Computed values

## Sr2GaVO6 (Fm-3m)
DFT (r2SCAN) results
calculated largest energy gap near the Fermi level: 1.633 eV
calculated ε(lowest unoccupied) − ε(highest occupied): 1.633 eV

## ZrC (P63/mmc)
DFT-PBE results
mean atomic volume: 15 Å³ per atom
observed: ZrC (Fm-3m): volume = 12.98 Å³/atom (298 K, diffraction)